formula, symmetry, system, measured, method, remark, result
CaCu2O3, Pmmn, under uniaxial strain of +1.5% in the [100] direction, -, DFT (PBEsol), -, cell volume per atom 12 Å3/atom
BaCu2Si2Y, P-3m1, -, -, HSE03, -, density of states within about 0.2 eV of the Fermi energy 0.432 states/eV per atom
GaAl5SbAs5, Pmm2, +3% shear strain between [100] and [010], -, r²SCAN+rVV10, doubtful, electron effective mass 0.30 mₑ
AgAlSe2, Amm2, -, -, hybrid DFT (HSE06), doubtful: it includes the strain energy of another functional's geometry, formation energy -0.6 eV per atom
MoWFe2As4, Pm, -, -, HISS, -, density of states within about 0.2 eV of the Fermi energy 0.370 states/eV per atom; degree of spin polarisation around E_F -5.67 %; largest atomic spin magnetic moment 3.162 μ_B
Ge2SnTe4, C2/m, -, -, DFT (LDA), doubtful: it includes the strain energy of another functional's geometry, formation energy -0.1 eV per atom
Cu4MnS5, I-4, -, -, BEEF-vdW, -, formation energy -0.4 eV per atom
C24H16, P21, at 2 GPa, "C24H16 (P21): optical gap = 2.21 eV (film, UV-vis absorption onset)", HSE06+D3(BJ), -, theoretical smallest valence-to-conduction band gap at the same k-point 1.323 eV; harmonic mean of the directional hole effective masses 2.059 mₑ
SeZr3, Cmcm, -, -, DFT (r2SCAN), -, Debye temperature from elastic wave velocities 338.1 K
CuFeBi, P4/nmm, -, -, DFT (PBEsol), -, lattice parameter a 3.926 angstrom; c-axis lattice parameter 6.536 angstrom; theoretical density 10.82 g/cc; average nearest-neighbour interatomic distance 2.620 angstrom; minimum first-shell distance around Cu 2.524 angstrom; longest Cu bond length in the first coordination shell 2.913 angstrom
S4Te2Ti3, P-3m1, -, -, hybrid DFT (HSE06), -, density of states within about 0.2 eV of the Fermi energy 0.181 states/eV per atom
D022 ZrAl3, I4/mmm, -, -, DFT (r2SCAN), -, bulk elastic modulus 110 GPa
RuTa, Imma, -, -, PET-OMat-S (machine-learned potential), -, formation energy -0.2 eV per atom
fergusonite LuO4Ta, C2/c, +1% (001) biaxial strain, -, HSEsol, -, theoretical smallest valence-to-conduction band gap at the same k-point 5.801 eV
Mo3Ni2Pt, Cmmm, in the Fe3PtNi2 lattice, -, DFT (PBEsol), -, theoretical energy gap 0.0 eV
CoZnZr2, P4/mmm, -, -, hybrid DFT (HSE06), not the ground state; doubtful, elastic stiffness c44 -10.47 GPa